Calculated properties

Calculations on TaNb₂O₆(001) surface (P4₂/mnm, #136) (13.1 Å film) with PBEsol+DMFT yield a largest long-lived d-shell local moment in the paramagnetic state of 0.330 μ_B, a maximum short-time (τ = 0) d-shell moment of 1.468 μ_B and a mass enhancement m*/m of 1.344.
Calculations on Co substituting for V in VIn2AlO6 (R3) (1 in 4) with r²SCAN+rVV10 yield a net magnetic moment of the simulation cell (spin only) of 8 μ_B and a largest atomic spin magnetic moment of 2.603 μ_B.
With r²SCAN, we obtain for Zr₂V₂CuAg₃Ga₈ (Fmm2, #42) (remark: doubtful: the cells may be in different spin or electronic states, so their differences needn't come from the stated change) an average volume per atom of 16.5 Å³ per atom.
Calculations on SrNiCu₂(101̄0) surface (R3̄m, #166) (4.7 Å film) with PET-OMat-S (machine-learned potential) yield a surface energy per unit area of 0.99 J/m^2.
In the lab, undoped Sr2SnO4 (Cmce) shows an optical gap of 4.6 eV (roughly, at an unstated temperature, by optical absorption). Calculations on Sn-site Pb in Sr₂SnO₄ (Cmce, #64) (1 in 4) with DD-RSH-CAM (remark: doubtful: the cells may differ in a second way, such as a distortion that only some of them made, so their differences needn't come from the stated change) yield a calculated maximum gap around the Fermi energy of 5.321 eV and a calculated E_LUMO − E_HOMO of 5.321 eV.
With r²SCAN+D3(BJ)-ATM, we obtain for Ag-site Pt in CsRb₂Ag₃Bi₂ (R3̄m, #166) (1 in 12) a net magnetic moment of the simulation cell (spin only) of 1 μ_B and a largest atomic spin magnetic moment of 0.263 μ_B.
With r²SCAN+D3(BJ), we obtain for a two-dimensional structure of Ni₂AsSe₂ (P6₃/mmc, #194) (1 layer) a near-Fermi-level density of states (DOS, window half-width ≈ 0.2 eV) of 0.450 states/eV per atom.
With MACE-MPA-0 (machine-learned potential), we obtain for the (010) surface of La3Co2Ga3 (C2/m) (10.9 Å film) a surface energy per unit area of 1.23 J/m^2.
Experiment gives undoped ZnTe (F-43m) a band gap of 2.26 eV (bulk). Calculations on Te-site Se in ZnTe (P6₄22, #181) (1 in 12) with HSE06 yield a calculated maximum gap around the Fermi energy of 1.278 eV and a calculated E_LUMO − E_HOMO of 1.278 eV.
With MACE-MPA-0 (machine-learned potential), we obtain for SrCrNiP₂(100) surface (I4̄m2, #119) (11.4 Å film) a surface energy per unit area of 1.28 J/m^2.
Calculations on a neutral missing Zr atom in ScZr₂ZnN (P4/mmm, #123) (30-atom cell) with r²SCAN yield a near-Fermi-level density of states (DOS, window half-width ≈ 0.4 eV) of 0.521 states/eV per atom.
With AM05, we obtain for La₈PdSn₂ (C2/m, #12) a near-Fermi-level density of states (DOS, window half-width ≈ 0.4 eV) of 1.134 states/eV per atom.
With AM05, we obtain for neutral interstitial Ba in Ba₂CaTaO₆ (C2/m, #12) (30-atom cell, from the pure elements) (remark: doubtful: it includes the strain energy of another functional's geometry) a defect formation enthalpy ΔHf of 1.16 eV.
As measured, Li3TaO4 (C2/c) has a smallest direct gap of 4.85 eV (diffuse reflectance). Calculations on beta-Li₃TaO₄ with r²SCAN+rVV10 yield a calculated maximum gap around the Fermi energy of 5.194 eV and a calculated E_LUMO − E_HOMO of 5.194 eV.
Calculations on V2MoPd (P4/nmm) with GGA-PBEsol (remark: doubtful: the average over energy may be far from the value at the Fermi level itself, and can even change the other way) yield a near-Fermi-level density of states (DOS, window half-width ≈ 0.4 eV) of 0.846 states/eV per atom.
Calculations on a two-dimensional structure of Sn₂O₃ (R3̄, #148) (2 layers) with r²SCAN yield a hole effective mass (harmonic mean over directions) of 2.617 mₑ.